Calculated properties

CuNiTe4 (space group P-3m1, #164), without spin polarization by r2SCAN+rVV10 => formation energy -0.11 eV atom⁻¹
C14 ScFe2 (space group P63/mmc) by r2SCAN => total magnetic moment per atom 1.14 μB per atom; vs measured: net moment 0.967 μB/atom (at 4.2 K, by magnetometry)